Simulation summary

cubic cesium triiodogermanate / DFT (r2SCAN) / V/N: 41.7 Å³ per atom; vs measured: CsGeI3 (R3m): volume 42.79 Å³/atom (293 K, diffraction)
CsGaTe2 (C2/c) / HSE06@PBE / theoretical bandgap energy: 2.18 eV
MnCdZn₂O₄ (Pm, no. 6) / DFT-PBE / V/N: 13.7 Å³ per atom
L10 MnPd (P4/mmm) / DFT-PBE / average DOS within approximately ±0.4 eV of the Fermi level: 0.463 states/eV per atom / highest spin magnetic moment among all atomic sites: 3.827 μ_B; vs measured: MnPd (CuAuI type, P4/mmm): ordered moment 4.4 μB (for Mn, 298 K, neutron diffraction)
indium(II) telluride (InTe) (P6̄m2, no. 187) / HSE06@PBE / theoretical direct gap Eg,dir: 0.722 eV; vs measured: InTe (I4/mcm): band gap 0.22 eV (polycrystal, optical absorption)
half-Heusler LuPtBi / DFT (r2SCAN) / average DOS within approximately ±0.2 eV of the Fermi level: 0.062 states/eV per atom
FeCoPt6 (P4mm) / DFT-PBEsol / average DOS within approximately ±0.4 eV of the Fermi level: 1.210 states/eV per atom / highest spin magnetic moment among all atomic sites: 3.213 μ_B
ZrTa₃Nb₄N₈ (P3m1, no. 156), external pressure of 9 GPa / DFT (r2SCAN) / cell length a: 2.959 Å / length of lattice vector c: 22.20 Å / mass density: 11.03 g/cm³ / mean nearest-neighbour distance: 2.189 Å / shortest Nb–neighbor distance in the first coordination shell: 2.160 Å / first-shell Nb bond distance (max.): 2.212 Å